Computed values

Within r2SCAN+D3, BiSbS3 [Pnma] is found to have a V/N of 24.7 Å³ per atom.
cubic manganese ditelluride [Fd-3m] was studied in GGA-PBE, where its formation energy equals -0.20 eV/atom. Experiment gives MnTe2 (cubic, Pa-3) a formation enthalpy of -123.4 kJ/mol, or -0.4263 eV/atom (298 K).
Within r²SCAN, LaPd2Be [Cmcm] is found to have a K0 of 88 GPa.
trigonal Hf4TiN4Cl [P-3m1] was studied in GGA-PBE, where its V/N equals 13.7 Å³ per atom.
Within r²SCAN, orthorhombic Mg5Ni3Zn2 [Cmcm] is found to have a ρ_calc of 4.39 g/cc, a decomposition energy (negative if stable) of 98 meV per atom, an E_coh of 2.64 eV/atom and an electronic density of states at the Fermi level N(EF) of 0.54 per eV per atom.
monoclinic Tl2PdI4Br2 [Pc] (gap: HSE06, wavelength: 589, thickness: 500) was studied in r2SCAN+rVV10 with independent particles and HSE06's gap, where absorption reaches 1 per μm (remark: by direct transitions alone, 0.17 eV above the indirect gap), where its photon energy at which the absorption coefficient reaches 1 μm⁻¹ equals 1.03 eV.
monoclinic Th2ZrO6 [Cm] was studied in HSE, where its calculated direct band gap equals 5.44 eV and its ρ_calc equals 8.98 g/cc.
Within r2SCAN+U, rhombohedral Na7Fe6O13 [R-3] is found to have a ρ_calc of 4.12 g/cc and a decomposition energy (negative if stable) of 106 meV per atom.
Within r²SCAN, tetragonal Sr2La2CoN4 [I4/mmm] is found to have a V/N of 18.5 Å³ per atom.
Within HSE, trigonal Rb2LiAlF6 [P-3m1] is found to have a magnetization M of 0.00 Bohr magnetons per atom.
cubic YCu6O8 [Fm-3m] was studied in r²SCAN, where its magnetization M equals 0.06 Bohr magnetons per atom.
TlInP2S6 [P-31c] was studied in r2SCAN+rVV10, where its formation energy equals -0.45 eV/atom.
Within r²SCAN, Mn2Co2N [P4/mmm] is found to have a max. atomic moment of 3.94 μ_B, a μ_0M_s of 2.17 T, a magnitude of the spin polarisation P at the Fermi energy of 53 % and an energy of the lowest non-ferromagnetic order relative to the ferromagnetic state of 12.8 meV per magnetic atom.
tetragonal CrV2O4 [I4_1/amd] was studied in r2SCAN+U, where its calculated bandgap equals 0.58 eV.
monoclinic Rb2KFeF6 [P2_1/c] was studied in GGA-PBEsol, where its V/N equals 17.3 Å³ per atom. Experimentally, Rb2KFeF6 (Fm-3m) has a volume of 17.44 Å³/atom (293 K, diffraction).
orthorhombic LuRuO4 [Pca2_1] was studied in HSE, where its calculated bandgap equals 1.84 eV.
Within a test of r2SCAN's magnetic order (no splitting calculated), orthorhombic Sr2Fe3O3S2 [Pbam] is found to have an average altermagnetic splitting ⟨ΔE⟩ from HSE06 of 0.000 eV.
CaFe5As3 [P21/m] was studied in r²SCAN, where its V/N equals 15.2 Å³ per atom. When it is measured, the volume is 14.78 Å³/atom (293 K, diffraction).
Rb2Ni3Se4 [Fmmm] was studied in r2SCAN+rVV10, where its calculated direct band gap equals 0.87 eV.
Within rev-vdW-DF2, AsF3 [R3m] is found to have a V/N of 17.4 Å³ per atom.
Within G0W0 with the Bethe-Salpeter equation (from r2SCAN), columbite titanium(IV) oxide (remark: estimated for the indirect exciton, with the direct one at 3.85 eV) is found to have a calculated optical bandgap at the G0W0/BSE level of 3.76 eV. In experiments on TiO2 (Pbcn), the band gap is 3.18 eV (powder, nanostructure, valence-loss EELS and UV-VIS diffuse reflectance).
monoclinic zinc hexathiohypodiphosphate [C2/m] was studied in HSE, where its magnetization M equals 0.00 Bohr magnetons per atom.
cubic LiBaBr3 [Pm-3m] was studied in r2SCAN+rVV10, where its calculated bandgap equals 3.92 eV.
cubic Dy4Ir7Sn6 [Im-3m] was studied in r²SCAN, where its mean linear thermal expansion coefficient at 300 K within the full quasi-harmonic approximation (r2SCAN) equals 9.4 ppm/K and its degree of cancellation of the positive thermal expansivity contribution by negative-γ phonon modes at T = 300 K (r2SCAN meta-GGA) equals 0.0 %.
GdTcB4 [Cmmm] was studied in r²SCAN, where its ρ_calc equals 7.91 g/cc, its E_coh equals 6.49 eV/atom and its electronic density of states at the Fermi level N(EF) equals 0.21 per eV per atom.
Within r2SCAN+U, monoclinic LiVMoO6 [Cm] (remark: the crystal is unstable) is found to have an upper limit of the electrochemical stability window vs. Li of 3.90 V and a lower limit of the electrochemical stability window vs. Li of 3.78 V.
Within r²SCAN, hexagonal BaSr2Zn3Sn3 [P-6m2] is found to have a formation energy of -0.60 eV/atom.
orthorhombic UOsB4 [Cmmm] was studied in r²SCAN, where its V/N equals 10.3 Å³ per atom.
tetragonal Mn2RhIn [I4/mmm] was studied in r²SCAN, where its ρ_calc equals 8.56 g/cc, its E_coh equals 3.84 eV/atom and its electronic density of states at the Fermi level N(EF) equals 0.436 per eV per atom.
MgCu2ZnAs2 [P4mm] was studied in HSE, where its ρ_calc equals 6.27 g/cc.
Within spin-polarised G₀W₀@HSE06, ZnNi2O3 [P-3m1] (start: HSE06) is found to have a HSE06+G0W0 offset of the lowest empty d level above the conduction band minimum of 1.26 eV.
Within HSE, diamond-cubic germanium is found to have a calculated direct band gap of 0.88 eV.